formula, symmetry, system, method, result, experimental value
FeSnGe, Ima2, spins alternating (100) planes, PBE, largest single-site spin moment (m_max) 0.000 Bohr magnetons, -
Zn4CuMn3, Cmmm, -, PBEsol, cell volume per atom 13 A^3/atom, -
SnO (tin monoxide), -, "atomically thin sheet, +2% uniaxial strain in its plane, at right angles to a shortest lattice vector", WC, electron band mass 0.43 m_0, -
FeNiSi4, R-3m, -, optB86b-vdW, "near-Fermi-level density of states (DOS, window half-width ≈ 0.2 eV) 0.406 states/eV per atom", -
alpha-cristobalite silica, -, -, SevenNet-0 (machine-learned potential), lowest ω_opt(Γ) (< 0 if imaginary) 31.02 cm^-1, -
Ga2NAs, P3m1, at 2 GPa, rev-vdW-DF2, ρ_calc 6.048 g/cm3; average nearest-neighbor distance 2.202 Å; Ga-site bond distance averaged over the first neighbor shell 2.256 Å, -
ReMoS4, -, atomically thin sheet, r²SCAN+rVV10, "near-Fermi-level density of states (DOS, window half-width ≈ 0.2 eV) 0.471 states/eV per atom", -
PdNdCd, P-62m, -, SevenNet-0 (machine-learned potential), enthalpy of formation -0.7 eV/atom, -
PtS2, -, "sheet, +4% biaxial strain in its plane", PBEsol, electron band mass 0.40 m_0, -
AlMn3C, Pm-3m, at 5 GPa, r²SCAN, magnetization M 1.8 μB/atom, "AlMn3C (Pm-3m) at ambient pressure: saturation moment per atom 0.726 μB (powder, 77 K, Faraday balance)"
ZrS2 (zirconium disulfide), -, atomically thin sheet, LDA, average in-plane Young's modulus Y2D 78.30 N/m, -
TaTiBa2O6, P4/mmm, +1.6% uniaxial strain along [001], PET-OMat-S (machine-learned potential), cell volume per atom 14 A^3/atom, -
In3AlPAs3, Pm, at 4.5 GPa, MACE-MPA-0 (machine-learned potential), cell volume per atom 25 A^3/atom, -
PtMoSe2Te2, P3m1, -, r²SCAN+rVV10, "near-Fermi-level density of states (DOS, window half-width ≈ 0.2 eV) 0.489 states/eV per atom", -
SnGeSe2, Pmn21, -2.25% biaxial strain in the (010) plane, rev-vdW-DF2, length of lattice vector a 3.942 Å; unit-cell edge length b 11.40 Å; unit-cell parameter c 4.352 Å; ρ_calc 5.929 g/cm3; average nearest-neighbor distance 2.694 Å; minimum first-shell coordination distance d_min of Sn 2.798 Å, -
RuPd2Co3Si3, Amm2, -, revTPSS, magnetization M 0.4 μB/atom, -